Calculated properties

rhombohedral MgPbSSe (R3m), uniaxial [0001] strain of +2.4% by DFT (PBEsol) -> calculated VBM–CBM gap 0.6 eV
cubic ScCu7O12 (Im-3) by HSE06 hybrid DFT -> calculated VBM–CBM gap 0.0 eV
orthorhombic Cl (Cmce) by HSE06+D3 -> calculated VBM–CBM gap 4.4 eV
triclinic C8H6Cl4 (P-1), using the C8H6Br4 cell parameters by HSE06+D3(BJ) -> calculated VBM–CBM gap 4.4 eV
rhombohedral SiGe4 (R-3m) by HSE06 hybrid DFT -> calculated VBM–CBM gap 1.0 eV; vs expt.: Ge0.8Si0.2 (alloy, Fd-3m): band gap = 0.86 eV (single crystal)
orthorhombic CsKMgPb (Ama2) by HSE12s -> calculated VBM–CBM gap 0.2 eV
monoclinic TaNO (C2/m) by M06-HF -> calculated VBM–CBM gap 8.9 eV; vs expt.: optical gap = 2.15 eV (roughly, at an unstated temperature)
SrB6 (Pm-3m) by PBE0 -> calculated VBM–CBM gap 1.1 eV; vs expt.: band gap = 1.15 eV (cubic hexaboride, single crystal, ARPES)
monoclinic ZrPtS4 (P2/m), uniaxial [001] strain of +0.5% by GW (G₀W₀@HSE06) -> calculated VBM–CBM gap 1.8 eV
tetragonal MnMoO4 (P4/nbm), using the CaMoO4 cell parameters by HSE06 hybrid DFT -> calculated VBM–CBM gap 3.3 eV
trigonal NbMo3Se6Te2 (P3m1), biaxially strained by +0.8% in the (0001) plane by HSE06+D3(BJ) -> calculated VBM–CBM gap 0.0 eV
NbPt (Pmma), +3% shear strain between [001] and [100] by DFT (PBEsol) -> calculated VBM–CBM gap 0.0 eV; vs expt.: unstrained NbPt (phase not stated): band gap = 0 eV (a metal, no gap)
rhombohedral HgBe3S3Te (R3m) by DFT (PBEsol) -> calculated VBM–CBM gap 0.0 eV
orthorhombic LaPdPtGe2 (F222), I-4m2 atomic arrangement by optB88-vdW -> calculated VBM–CBM gap 0.0 eV
triclinic C28H30O2S2 (P-1), at 1 gigapascals by rVV10 -> calculated VBM–CBM gap 0.5 eV
LaRu4Sb12 (Im-3) by WC -> calculated VBM–CBM gap 0.0 eV; vs expt.: band gap = 0 eV (filled skutterudite, a metal, no gap)